Within r2SCAN, LiAg2F6 (Pc) is found to have a V/N of 12.9 Å³ per atom.
Within PBEsol, monoclinic CrAl<sub>4</sub>C<sub>4</sub> (No. 11) is found to have a V/N of 10.8 Å³ per atom.
LaSmSiO5 (C2/c) was studied in r2SCAN, where its V/N equals 14.0 Å³ per atom.
Within r²SCAN+U+rVV10, monoclinic W<sub>2</sub>MoO<sub>7</sub> (No. 14) is found to have a V/N of 11.8 Å³ per atom.
WAsO4 (C2/m) was studied in r²SCAN+rVV10, where its V/N equals 14.2 Å³ per atom.
When B2O3 (P3121) is measured, the volume is 9.05 Å³/atom (diffraction). Within r²SCAN+rVV10, rhombohedral B<sub>2</sub>O<sub>3</sub> (No. 146) is found to have a V/N of 16.6 Å³ per atom.
Within r2SCAN, tetragonal Co<sub>3</sub>Pd<sub>5</sub> (No. 123) is found to have a V/N of 13.6 Å³ per atom.
Within HSE06, tetragonal SrMgAsF (No. 129) is found to have a V/N of 20.9 Å³ per atom.